[HSE06 on r2SCAN+rVV10 geometries] tetragonal (P42/nmc) Hf0.5Zr0.5O2 with Gd on 6.25% of the cation sites, Ce on 3.12% of the cation sites and compensating vacancies on 1.56% of the O sites, stress-free, one quasi-random Zr15Hf14Gd2CeO63 cell (remark: not checked against measurements; 4f levels left out): computed band gap (counting any defect levels) = 4.0 eV
[HSE06 on r2SCAN+rVV10 geometries] tetragonal P42/nmc phase of Hf0.5Zr0.5O2 with Y (6.25% of cation sites) and Ce (3.12% of cation sites), charge-balanced by vacancies on 1.56% of the O sublattice, zero stress, one Zr15Hf14Y2CeO63 special quasirandom structure (SQS) (remark: not checked against measurements): computed band gap (counting any defect levels) = 4.0 eV
[LDA] Ge-substituted Pca2₁ ZrO2, 6.25% of cation sites, (001) film, equibiaxial strain -2%, one SQS realization, cell contents Zr30Ge2O64 (remark: not checked against measurements): computed band gap (counting any defect levels) = 3.6 eV
[HSE06 on r2SCAN+rVV10 geometries] polar orthorhombic (space group No. 29) HfO2 with Al on 6.25% of cation sites, compensating V_O on 1.56% and uncompensated V_O on 1.56% of O sites, zero pressure, single Hf30Al2O62 SQS realization, lowest switching path found with all atoms free to move independently, 32 f.u. (remark: the saddle is unconfirmed): computed band gap (at the transition state) = 2.4 eV
[HSE06 on r2SCAN+rVV10 geometries] monoclinic (P21/c) ZrO2 with Sn on 6.25% of the cation sites and uncompensated vacancies on 1.56% of the O sites, stress-free, one quasi-random Zr30Sn2O63 cell (remark: not checked against measurements): computed band gap (counting any defect levels) = 3.4 eV
[GGA-PBEsol] cation-deficient wurtzite GaN with 2.08% of cation sites vacant to compensate Hf on 6.25% of cation sites, zero stress, one Ga44Hf3N48 special quasirandom structure (SQS) (remark: the same calculation in HSE06 missed its lab check): computed band gap (counting any defect levels) = 0.9 eV
[HSE06 on r2SCAN+rVV10 geometries] Lu-substituted wurtzite GaN (8.33% cation-site substitution), (0001) film, equibiaxial strain -2%, one SQS realization, cell contents Ga44Lu4N48 (remark: this method missed its lab check): computed band gap (counting any defect levels) = 3.4 eV
[optB86b-vdW] a parallel bilayer of CdI2-type CaCl2 on InSe in AbbA CaB stacking, sites lettered from the bottom, anions in capitals, strained to a common lattice (remark: not checked against measurements): computed band gap = 1.5 eV
[r2SCAN+rVV10] tetragonal (P42/nmc) Hf0.5Zr0.5O2 with N on 9.38% of the anion sites and compensating vacancies on 4.69% of the O sites, stress-free, one quasi-random Hf16Zr16O55N6 cell (remark: not checked against measurements): computed band gap (counting any defect levels) = 3.9 eV
[GGA-PBEsol] w-ZnO containing uncompensated V_O at 6.25% of the O sites, Zn48O45 periodic cell, no epitaxial constraint, relaxed lattice (remark: the same calculation in HSE06 missed its lab check): computed band gap (counting any defect levels) = 1.8 eV
[HSE06 on r2SCAN+rVV10 geometries] perovskite SrTiO3 with 3 Ba for Sr in 4 formula units, lowest arrangement found, (001) film at -2% biaxial strain, space group P4mm (remark: not checked against measurements; for one orientation of the dopants): computed band gap = 3.4 eV
[LDA] polar orthorhombic (Pca21) ZrO2 with Lu on 12.5% of the cation sites and Ta on 12.5% of the cation sites, stress-free, one quasi-random Zr24Lu4Ta4O64 cell (remark: not checked against measurements): computed band gap (counting any defect levels) = 3.5 eV
[HSE06 on r2SCAN+rVV10 geometries] polar orthorhombic (Pca21) Hf0.5Zr0.5O2 with Cd on 9.38% of the cation sites and compensating vacancies on 4.69% of the O sites, stress-free, one quasi-random Zr15Hf14Cd3O61 cell, uniform polarization reversal with oxygen crossing the cation planes, through Pbcm (remark: the polar phase is strongly distorted; a more distorted form of the stress-free polar phase is lower): computed band gap (at the transition state) = 4.3 eV
[HSE06 on r2SCAN+rVV10 geometries] layered perovskite Sr2TiO4: computed band gap = 3.5 eV [observed: band gap 3.52 eV (powder, 295 K, diffuse reflectance)]
[HSE06 on r2SCAN+rVV10 geometries] SrTiO3-based perovskite alloy with 1 La on the Sr sublattice and 1 Al on the Ti sublattice per 4 formula units, most stable configuration found, (111)-oriented film, 0% in-plane biaxial strain, P1 symmetry (remark: not checked against measurements; for one orientation of the dopants): computed band gap = 3.5 eV
[LDA] tetragonal (P42/nmc) ZrO2 with Y on 6.25% of the cation sites and compensating vacancies on 1.56% of the O sites, clamped to the polar phase's (111) plane at +2% biaxial strain, in its own lowest orientation, one quasi-random Zr30Y2O63 cell (remark: not checked against measurements): computed band gap (counting any defect levels) = 3.9 eV
[HSE06 on r2SCAN+rVV10 geometries] calcium and vanadium co-doped AlN, hexagonal BN-like polymorph with planarity enforced, 4.17% and 2.08% of cation sites respectively, zero stress, one Al45Ca2VN48 special quasirandom structure (SQS) (remark: this method missed its lab check): computed band gap (counting any defect levels) = 1.7 eV
[HSE06 on r2SCAN+rVV10 geometries] (001) SrTiO3/BaTiO3 perovskite SL, 1 and 3 cation planes in turn, stress-free, space group Cm (remark: not checked against measurements): computed band gap = 3.7 eV
[LDA] wz-AlN:La (25 at.% of cations) with La in unbroken [0001] columns, Al36La12N48 periodic cell, no epitaxial constraint, relaxed lattice (remark: the same calculation in HSE06 missed its lab check): computed band gap (counting any defect levels) = 2.0 eV
[r2SCAN+rVV10] 180° ferroelectric domain wall parallel to (010) in the polar orthorhombic (Pca2_1) phase of HfO2, with the tetragonal pattern reversed and the polar layers shifted by half a cell, at -2% biaxial strain across the polar axis (remark: not checked against measurements): computed band gap (of a single domain, on the supercell's k-mesh) = 5.0 eV, computed band gap (with the walls, on the supercell's k-mesh) = 4.2 eV, valence band edge relative to a single domain's = 0.54 eV, conduction band edge relative to a single domain's = -0.28 eV
[HSE06 on r2SCAN+rVV10 geometries] layered hexagonal phase of GaN with an indium cation fraction of 33.3%, constrained to stay flat, Ga32In16N48 SQS supercell, one configuration, coherent with wurtzite (0001) at +1% biaxial strain (remark: this method missed its lab check): computed band gap (counting any defect levels) = 2.3 eV
[HSE06 on r2SCAN+rVV10 geometries] rutile-phase TiO2, (111)-oriented film under +1% biaxial strain, space group C2/c (remark: not checked against measurements; its symmetry isn't settled): computed band gap = 3.4 eV
[LDA] polar orthorhombic (Pca21) ZrO2 with Ce on 6.25% of the cation sites, (001) film at +3% biaxial strain, one quasi-random Zr30Ce2O64 cell (remark: not checked against measurements): computed band gap (counting any defect levels) = 2.0 eV
[HSE06 on r2SCAN+rVV10 geometries] α-PbO2-type TiO2 with 3 Te for Ti in 8 formula units, one quasi-random cell, stress-free, space group P1 (remark: not checked against measurements; the α-PbO2-type cell is partly reconstructed; the α-PbO2-type cell's phonons weren't tested): computed band gap = 3.6 eV
[HSE06 on r2SCAN+rVV10 geometries] Ca+Hf co-substituted rocksalt GaN (cation-site fractions: 25% Ca, 25% Hf), zero stress, one Ga24Ca12Hf12N48 special quasirandom structure (SQS) (remark: this method missed its lab check): computed band gap (counting any defect levels) = 2.9 eV
[HSE06 on r2SCAN+rVV10 geometries] bismuth-doped ZrO2 in the polar Pca2_1 phase, Bi on 18.8% of cation sites with compensating V_O on 4.69% of O sites, zero stress, single Zr26Bi6O61 SQS, homogeneous polarization switching via Pbcm, O ions crossing the cation planes (remark: a more distorted form of the stress-free polar phase is lower): computed band gap (at the transition state) = 3.6 eV
[r²SCAN] rock salt GaN with Sc on 25% of the cation sites, stress-free, one quasi-random Ga36Sc12N48 cell (remark: the same calculation in HSE06 missed its lab check): computed band gap (counting any defect levels) = 2.0 eV
[HSE] Dy-substituted wurtzite GaN (8.33% cation-site substitution), zero stress, one Ga44Dy4N48 special quasirandom structure (SQS) (remark: this method missed its lab check; 4f levels left out): computed band gap (counting any defect levels) = 3.1 eV
[HSE06 on r2SCAN+rVV10 geometries] polar orthorhombic (Pca21) HfO2 with Lu on 12.5% of the cation sites and Ta on 12.5% of the cation sites, stress-free, one quasi-random Hf24Lu4Ta4O64 cell, uniform polarization reversal with oxygen crossing the cation planes, through Pbcm: computed band gap (at the transition state) = 5.1 eV
[HSE06 on r2SCAN+rVV10 geometries] RbTaO3 (space group Amm2, #38) (remark: one mode may be slightly unstable): computed band gap = 3.6 eV
[HSE06 on r2SCAN+rVV10 geometries] polar orthorhombic (Pca21) HfO2 with La on 12.5% of the cation sites and Ta on 12.5% of the cation sites, stress-free, one quasi-random Hf24La4Ta4O64 cell, uniform polarization reversal with oxygen crossing the cation planes, through Pbcm (remark: the polar phase is strongly distorted): computed band gap (at the transition state) = 4.9 eV
[r2SCAN+rVV10] rock-salt MgO with 4 Be for Mg in 16 formula units, one quasi-random cell, (111) film at -1% biaxial strain, space group P1 (remark: not checked against measurements; for one orientation of the dopants): computed band gap = 5.6 eV